Computed values

Calculations on the (2 1 1) Ti₂TaPt₅ surface in Ibam with r²SCAN yield a work function of 4.59 eV.
With r²SCAN, we obtain for NdNi2Bi2 in P4/nmm an energy of formation of -0.35 eV per atom.
With r²SCAN, we obtain for LaTiO₂N (LTON) in I2₁2₁2₁ an energy of formation of -2.99 eV per atom.
Calculations on a neutral vacant In site (Va_In) in In₂₃Se₂₈ in Cm with r2SCAN+rVV10 yield a change of the net moment by a vacancy of 0.00 μB.
With G0W0@r2SCAN, we obtain for wurtzite lithium chloride a calculated band gap by G0W0 of 9.42 eV. Experimentally, LiCl (Fm-3m) has a band gap of 9.5 eV (approximate, exciton absorption not clearly separated, optical absorption).
Calculations on Ba4BiFeO8 in Cmmm with r²SCAN yield a density of 6.81 g/cm³, an energy above competing phases of -5 meV/atom and a cohesive energy of 5.04 eV/atom.
Calculations on ZrNi₄In in F4̄3m with r²SCAN yield a density of 9.07 g/cm³, an energy above competing phases of -14 meV/atom, a cohesive energy of 4.81 eV/atom and a states at Fermi level of 0.79 per eV per atom.
Calculations on Re₂N in P6₃/mmc with r²SCAN (remark: with spin-orbit coupling) yield an energy above competing phases of 55 meV/atom.
Calculations on Cu₂MgO₄ in I4₁/amd with r²SCAN yield a volume of 11.2 Å³ per atom.
With r²SCAN, we obtain for Zr6FeSn2 in P-62m an elongation of the equilibrium shape of 1.05, a flatness of the equilibrium shape of 1, a share of the equilibrium shape on its main form of face of 36.5 %, a mean surface energy of the equilibrium shape of 1.62 J/m², a formation energy of a 5 nm particle of -0.112 eV per atom and a sphericity of the equilibrium shape of 0.97.
With r²SCAN, we obtain for Fe₂As (diiron arsenide) in P4/nmm a volume of 14.0 Å³ per atom. In experiments on Fe2As (P4/nmm), the volume is 13.10 Å³/atom (diffraction).
With the study of a defect (r2SCAN, against HSE06's band edges, with one trapped carrier's self-interaction removed), we obtain for interstitial Li in brookite TiO2 in Pbca a defect's formation energy in mid-gap, under the growth that favours it of -1.15 eV and an interstitial's formation energy in mid-gap, from its element of -2.93 eV.
With r2SCAN+rVV10, we obtain for In₂SbP in P4̄m2 a bulk modulus of 56 GPa.
Calculations on the (0001) Ti₃ZnB₄ surface in P6̄m2 with the study of adsorption in HSE06+D4 (starting from r2SCAN's structures) yield an adsorption energy of CO by HSE06+D4 of -3.773 eV.
Calculations on MnFe₄SiB₂ in I4/mcm with r²SCAN yield an energy of formation of -0.28 eV per atom.
With G0W0@r2SCAN, before the exciton, we obtain for ScAsO₃ in P2₁/m a calculated band gap by G0W0, before the exciton of 6.57 eV.
With r²SCAN, we obtain for the (1 3 0) Ti₃InO surface in Cmcm (remark: on (130), with the saddle 0.50 eV below the gas) a barrier to splitting gaseous H2 in r2SCAN of 0 eV.
Calculations on the (51-1) surface of Pd8Ga2Te in C2/m with r²SCAN yield a work function of 4.74 eV.
Calculations on Y₂W₂O₇ in C2/m with r2SCAN+U (remark: the magnetic order is undecided) yield a largest atomic moment of 1.46 μB, a magnetisation of 0.00 T and a lead of parallel spins over the best other order of -7 meV per magnetic atom.
With HSEsol, we obtain for HgAu₂SnTe₂Se₂ in C2 a volume of 29.2 Å³ per atom.
With r2SCAN+U, we obtain for a neutral vacant Ni site (Va_Ni) in ZnNiSi₂O₆ in Pbca a change of the net moment by a vacancy of 4 μB.
Calculations on the (2 1 3) Ag₂CuSbTe₄ surface in I4̄2m with r2SCAN+rVV10 yield a surface energy of 0.39 J/m².
With r2SCAN+U, we obtain for the (1 0 0) Ba₂Mn(AsO₄)₂ surface in P2₁/c a surface energy of 0.65 J/m².
Calculations on Sr16Al24CO48Se3 in F-43m with r²SCAN yield a density of 3.17 g/cm³, a cohesive energy of 6.05 eV/atom and a states at Fermi level of 0.166 per eV per atom.